{"formula": "hexagonal TaWTe4", "sg": "P-6m2", "xc": "DFT (r2SCAN)", "remark": "doubtful", "near-Fermi-level density of states (DOS, window half-width ≈ 0.4 eV) [states/eV per atom]": 0.394}
{"formula": "trigonal TaNbSeSTe2", "sg": "P3m1", "case": "P at the S position (P(S)) (next to 3 Nb), sublattice concentration 1/6", "xc": "optB88-vdW", "near-Fermi-level density of states (DOS, window half-width ≈ 0.4 eV) [states/eV per atom]": 0.723}
{"formula": "monoclinic TiTaNbC3", "sg": "Cm", "case": "neutral Ta-on-Ti antisite (Ta(Ti)), biaxial ε_∥ = +0.75% on (10-10), 24 atoms/cell", "xc": "DFT-PBE", "near-Fermi-level density of states (DOS, window half-width ≈ 0.4 eV) [states/eV per atom]": 0.317}
{"formula": "monoclinic Hf2ZrTi2N5", "sg": "C2/m", "case": "neutral Hf-on-Ti antisite (Hf(Ti)), 30-site supercell", "xc": "DFT-PBEsol", "near-Fermi-level density of states (DOS, window half-width ≈ 0.4 eV) [states/eV per atom]": 0.367}
{"formula": "cubic Au2Na", "sg": "Fd-3m", "case": "neutral missing Na atom (v(Na)), 24-site supercell", "xc": "DFT (LDA)", "near-Fermi-level density of states (DOS, window half-width ≈ 0.4 eV) [states/eV per atom]": 0.246}
{"formula": "Na4MgInPb2", "sg": "P-6m2", "xc": "DFT-PBE", "near-Fermi-level density of states (DOS, window half-width ≈ 0.4 eV) [states/eV per atom]": 0.343}
{"formula": "tetragonal BaSrTa2O6", "sg": "P4/mmm", "xc": "DFT (r2SCAN)", "near-Fermi-level density of states (DOS, window half-width ≈ 0.4 eV) [states/eV per atom]": 0.247}
{"formula": "monoclinic ZrTi3Si4", "sg": "Pm", "xc": "DFT-PBE", "near-Fermi-level density of states (DOS, window half-width ≈ 0.4 eV) [states/eV per atom]": 0.409}
{"formula": "Lu2IrAgBi2", "sg": "R3m", "case": "neutral Bi vacancy (4-fold site), 24-atom cell", "xc": "DFT-PBE", "near-Fermi-level density of states (DOS, window half-width ≈ 0.4 eV) [states/eV per atom]": 0.288}
{"formula": "hexagonal TiMoS2Te2", "sg": "P-6m2", "case": "Sb at the Te position (Sb(Te)), sublattice concentration 1/8", "xc": "PBE+D3(BJ)", "near-Fermi-level density of states (DOS, window half-width ≈ 0.4 eV) [states/eV per atom]": 0.608, "spin polarization near the Fermi level [%]": 11.75, "total spin moment m_s of the cell [Bohr magnetons]": 1.059, "highest spin magnetic moment among all atomic sites [Bohr magnetons]": 0.214}
{"formula": "corundum V2O3", "case": "neutral missing vanadium atom (Va(V)), 40-site supercell", "xc": "DFT-PBE", "near-Fermi-level density of states (DOS, window half-width ≈ 0.4 eV) [states/eV per atom]": 0.543, "spin polarization near the Fermi level [%]": 33.34, "total spin moment m_s of the cell [Bohr magnetons]": 15.43, "highest spin magnetic moment among all atomic sites [Bohr magnetons]": 1.384}
{"formula": "orthorhombic Cu2Ag2In3Sn", "sg": "Pmm2", "xc": "RPBE", "near-Fermi-level density of states (DOS, window half-width ≈ 0.4 eV) [states/eV per atom]": 0.338}
{"formula": "trigonal TiPtSe4", "sg": "P-3m1", "xc": "SCAN", "near-Fermi-level density of states (DOS, window half-width ≈ 0.4 eV) [states/eV per atom]": 0.257}
{"formula": "Sr3Hf2TaO9", "sg": "P4/mmm", "case": "Cl substituting for O (site 2 of 4), 1 in 18", "xc": "DFT-PBEsol", "remark": "doubtful: the average over energy may be far from the value at the Fermi level itself, and can even change the other way", "near-Fermi-level density of states (DOS, window half-width ≈ 0.4 eV) [states/eV per atom]": 0.161}
{"formula": "beta-MnO2", "experimental value": "ordered moment 2.34 μB (for Mn)", "xc": "DFT-PBE", "near-Fermi-level density of states (DOS, window half-width ≈ 0.4 eV) [states/eV per atom]": 0.234, "highest spin magnetic moment among all atomic sites [Bohr magnetons]": 2.465}
{"formula": "monoclinic Ni4Si3Ge", "sg": "Pm", "case": "Zn at the Si position (Zn(Si)) (next to 2 Ge and 6 Ni), 8.33% Zn substitution", "xc": "DFT-PBEsol", "near-Fermi-level density of states (DOS, window half-width ≈ 0.4 eV) [states/eV per atom]": 0.275}
{"formula": "orthorhombic Pd3Cu3In2", "sg": "Pmm2", "case": "Au at the Cu position (Au(Cu)) (site 3 of 3), 16.7% Au substitution", "xc": "r2SCAN+rVV10", "near-Fermi-level density of states (DOS, window half-width ≈ 0.4 eV) [states/eV per atom]": 0.306}
{"formula": "VPtS4", "sg": "P-3m1", "xc": "rSCAN", "near-Fermi-level density of states (DOS, window half-width ≈ 0.4 eV) [states/eV per atom]": 0.395, "spin polarization near the Fermi level [%]": 78.42, "highest spin magnetic moment among all atomic sites [Bohr magnetons]": 1.296}
{"formula": "rhombohedral Zr2V3Fe", "sg": "R-3m", "case": "Sc at the Zr position (Sc(Zr)), 25% Sc substitution", "xc": "DFT (r2SCAN)", "near-Fermi-level density of states (DOS, window half-width ≈ 0.4 eV) [states/eV per atom]": 0.996}
{"formula": "Be2GaTi3", "sg": "P-3m1", "xc": "DFT-PBE", "near-Fermi-level density of states (DOS, window half-width ≈ 0.4 eV) [states/eV per atom]": 0.693}
{"formula": "NiAs-type NiBi", "sg": "P6_3/mmc", "case": "Pb at the Bi position (Pb(Bi)), sublattice concentration 1/16", "xc": "DFT-PBEsol", "near-Fermi-level density of states (DOS, window half-width ≈ 0.4 eV) [states/eV per atom]": 0.600}
{"formula": "tetragonal Si3C", "sg": "P-4m2", "case": "neutral missing C atom (v(C)), biaxial ε_∥ = +1.2% on (001), 32 atoms/cell", "xc": "GFN1-xTB (tight binding)", "remark": "doubtful", "near-Fermi-level density of states (DOS, window half-width ≈ 0.4 eV) [states/eV per atom]": 0.309}
{"formula": "cubic Fe7Co", "sg": "Im-3m", "case": "Mn at the Co position (Mn(Co)), sublattice concentration 1/4", "xc": "DFT-PBEsol", "near-Fermi-level density of states (DOS, window half-width ≈ 0.4 eV) [states/eV per atom]": 0.915, "spin polarization near the Fermi level [%]": 24.04, "total spin moment m_s of the cell [Bohr magnetons]": 68.08, "highest spin magnetic moment among all atomic sites [Bohr magnetons]": 2.308}
{"formula": "LiMg2Pt", "sg": "R-3m", "case": "neutral Mg-on-Pt antisite, under +2% of biaxial strain in the (111) plane, 32-atom cell", "xc": "WC", "near-Fermi-level density of states (DOS, window half-width ≈ 0.4 eV) [states/eV per atom]": 0.361}